| compound | symmetry | lab value | method | result |
|---|---|---|---|---|
| orthorhombic Sr<sub>2</sub>CaMoO<sub>6</sub> | #59 | Sr2CaMoO6 (P21/c): band gap 2.7 eV (powder, diffuse reflectance) | GW (G0W0@r2SCAN) | computed band gap E<sub>g</sub> 3.95 eV |
| Cs12O3Cl5 | P-62m | - | HSE06 | computed band gap E<sub>g</sub> 0.00 eV |
| monoclinic Li<sub>2</sub>HgNiF<sub>6</sub> | #14 | - | r2SCAN+U | m<sub>h</sub>* (∥ b) 1.9 m_0; m<sub>h</sub>* along a 1.9 m_0; m<sub>h</sub>* (⊥ ab plane) 18 m_0 |
| MoPd3Cu2 | P4/mmm | - | r2SCAN | elastic constant C<sub>11</sub> 315 GPa; elastic constant C<sub>12</sub> 116 GPa; elastic constant C<sub>13</sub> 169 GPa; elastic constant C<sub>33</sub> 229 GPa; elastic constant C<sub>44</sub> 114 GPa; elastic constant C<sub>66</sub> 58.3 GPa |
| orthorhombic Zr<sub>2</sub>As<sub>2</sub>SeS | #44 | - | r2SCAN | zz component of the As electric-field-gradient tensor in its principal axis system 20.4 ×10²¹ V/m²; η<sub>Q</sub>(As) 0.39; magnitude of the As quadrupole coupling constant 153 MHz; position of the highest-frequency peak in the arsenic NQR spectrum 78.6 MHz; zz component of the Se electric-field-gradient tensor in its principal axis system 1.55 ×10²¹ V/m²; η<sub>Q</sub>(Se) 0.55 |
| La6Pb2C | Fm-3m | - | r2SCAN | net magnetization 0.00 μB per atom |
| orthorhombic Ta<sub>5</sub>Ga | #65 | - | r2SCAN | ε<sub>2</sub>^inter(0.5 eV) 92; ε<sub>2</sub>^inter(0.75 eV) 63; ε<sub>2</sub>^inter(1 eV) 43; ε<sub>2</sub>^inter(1.25 eV) 31; ε<sub>2</sub>^inter(1.5 eV) 24; ε<sub>2</sub>^inter(2 eV) 25 |
| cubic RbEu<sub>3</sub>F<sub>10</sub> | #225 | - | r2SCAN | hydrostatic pressure coefficient of the energy gap 1.9 meV/GPa; computed slope of E<sub>g</sub> versus the natural logarithm of volume -0.17 eV; computed rate of change of the minimum vertical gap with the natural logarithm of volume -0.32 eV; volume dependence of the magnetic moment, ∂ln m/∂ln V 0.04; bulk modulus B 87.4 GPa |
| Ba3Mg2Au4In2 | P-3m1 | - | r2SCAN | computed band gap E<sub>g</sub> 0.00 eV |
| monoclinic U<sub>3</sub>O<sub>7</sub>S | #6 | - | HSE06 | computed band gap E<sub>g</sub> 2.24 eV |
| LaPt3AuB | P6/mmm | - | r2SCAN | Fermi-level density of states 0.37 per eV per atom |
| rhombohedral ScCm(BO<sub>3</sub>)<sub>2</sub> | #148 | - | r2SCAN | ΔH<sub>f</sub> -3.22 eV per atom |
| orthorhombic TmAgHfS<sub>4</sub> | #74 | - | r2SCAN | average Bader volume per Ag atom 22.7 Å^3; average Bader volume per Tm atom 14.3 Å^3; average Bader volume per Hf atom 12.4 Å^3; average Bader volume per S atom 27.9 Å^3 |
| CeNi2Al3 | P6/mmm | - | r2SCAN | magnitude of the Al quadrupole coupling constant 5.46 MHz; position of the highest-frequency peak in the aluminum NQR spectrum 1.62 MHz |
| olivine-type NaTmGeO<sub>4</sub> | - | - | r2SCAN shifted to the HSE06 gap | refractive index at 589 nm for light polarized along a 1.75; b-axis refractive index at 589 nm 1.73; n (E ∥ c, λ = 589 nm) 1.74 |
| orthorhombic HfZr<sub>14</sub>Ta | #38 | - | r2SCAN | zz component of the Hf electric-field-gradient tensor in its principal axis system -5.56 ×10²¹ V/m²; η<sub>Q</sub>(Hf) 0.35; magnitude of the Hf quadrupole coupling constant 453 MHz; position of the highest-frequency peak in the hafnium NQR spectrum 95.9 MHz; zz component of the Ta electric-field-gradient tensor in its principal axis system 6.49 ×10²¹ V/m²; η<sub>Q</sub>(Ta) 0.97 |
| orthorhombic FeC<sub>6</sub>N<sub>2</sub>H<sub>4</sub>Br<sub>2</sub> | #26 | - | r2SCAN+rVV10 | formation energy relative to the convex hull 243 meV per atom; cohesive energy E<sub>c</sub> 4.95 eV per atom; mass density 2.48 g/cm³ |
| hexagonal CaMg<sub>14</sub>Hf | #187 | - | r2SCAN | zz component of the Ca electric-field-gradient tensor in its principal axis system 1.99 ×10²¹ V/m²; η<sub>Q</sub>(Ca) 0.00; magnitude of the Ca quadrupole coupling constant 1.96 MHz; position of the highest-frequency peak in the calcium NQR spectrum 0.420 MHz; zz component of the Hf electric-field-gradient tensor in its principal axis system 6.64 ×10²¹ V/m²; η<sub>Q</sub>(Hf) 0.00 |
| rhombohedral BaNiRhCu | #160 | - | r2SCAN | CIE L* 79; CIE a* 0.00; CIELAB b* 1; CIELAB chroma C* 1 |
| tetragonal ThAgAsO | #129 | - | r2SCAN shifted to the HSE06 gap | ordinary refractive index at 589 nm 4.20; n (E ∥ c, λ = 589 nm) 4.42 |
| trigonal TlCaMnBr<sub>6</sub> | #147 | - | r2SCAN+U+rVV10 shifted to the HSE06 gap | ordinary refractive index at 589 nm 1.89; n (E ∥ c, λ = 589 nm) 1.45 |
| monoclinic Ba<sub>2</sub>AlAmO<sub>5</sub> | #4 | - | r2SCAN | electron mass parallel to the b-axis 20 m_0; electron effective mass along a direction 8° from [10−1] 31 m_0 |
| triclinic BaFeSn<sub>2</sub>F<sub>8</sub> | #2 | - | r2SCAN+U | modulus of rigidity 18.4 GPa; Young modulus 48.5 GPa; Poisson ratio 0.32; mass density 4.94 g/cm³; bulk modulus B 42.6 GPa; A<sub>U</sub> 3.5 |
| Y3PtGa3Si2 | P-62m | - | r2SCAN | average volume per atom 19.3 Å3/atom |
| orthorhombic CrFe<sub>2</sub>Ir<sub>3</sub> | #65 | - | r2SCAN | average volume per atom 13.4 Å3/atom |
| monoclinic LaScW<sub>2</sub>C<sub>3</sub> | #8 | - | r2SCAN | average QTAIM charge of La 1.44 e; average QTAIM charge of Sc 1.69 e; average QTAIM charge of W 1.06 e; average QTAIM charge of C -1.75 e |
| monoclinic Zr<sub>2</sub>PtGa | #11 | - | r2SCAN | average Bader volume per Zr atom 15.0 Å^3; average Bader volume per Pt atom 26.9 Å^3; average Bader volume per Ga atom 20.6 Å^3 |
| trigonal TlFeOsO<sub>6</sub> | #149 | - | r2SCAN+U | CIE L* 61; CIE a* 2; CIELAB b* 3; CIELAB chroma C* 3 |
| MoGa3 | C2/m | - | r2SCAN | number of electrons in occupied 4d states per Mo atom 5.6; centroid of the occupied Mo 4d PDOS (E<sub>F</sub> = 0) -2.11 eV; number of electrons in occupied 4s states per Ga atom 1.0; centroid of the occupied Ga 4s PDOS (E<sub>F</sub> = 0) -6.66 eV; number of electrons in occupied 4p states per Ga atom 2.0; centroid of the occupied Ga 4p PDOS (E<sub>F</sub> = 0) -4.21 eV |
| tetragonal NbWIr<sub>2</sub> | #123 | - | r2SCAN | number of electrons in occupied 4d states per Nb atom 4.2; centroid of the occupied Nb 4d PDOS (E<sub>F</sub> = 0) -2.93 eV; number of electrons in occupied 5d states per W atom 4.9; centroid of the occupied W 5d PDOS (E<sub>F</sub> = 0) -2.85 eV; number of electrons in occupied 5d states per Ir atom 7.8; centroid of the occupied Ir 5d PDOS (E<sub>F</sub> = 0) -3.37 eV |
| SrRuAl4 | Pmma | - | r2SCAN | modulus of rigidity 42.4 GPa; Young modulus 103 GPa; Poisson ratio 0.21; mass density 4.08 g/cm³; bulk modulus B 57.3 GPa; A<sub>U</sub> 0.66 |
| monoclinic Rb<sub>3</sub>YTh<sub>2</sub>Te<sub>6</sub> | #12 | - | r2SCAN+rVV10 | free-carrier plasma frequency 2.32 eV; root-mean-square Fermi velocity 3.75 ×10⁵ m/s; ρ·λ 35.0 ×10⁻¹⁶ Ω m²; min. plasma freq. 1.24 eV; highest plasma frequency ω<sub>p</sub> in any direction 2.70 eV; ρλ along the most favorable axis 25.9 ×10⁻¹⁶ Ω m² |